Formula	Space group	Method	Result	experiment
HgTe	F-43m	BLYP	maximum zone-centre vibrational frequency of the computational cell 105.3 cm⁻¹	-
orthorhombic indium monosulfide	-	PBE+D4	calculated smallest direct gap 1.587 eV	smallest direct gap 2.45 eV (single crystal, 290 K, electroreflectance)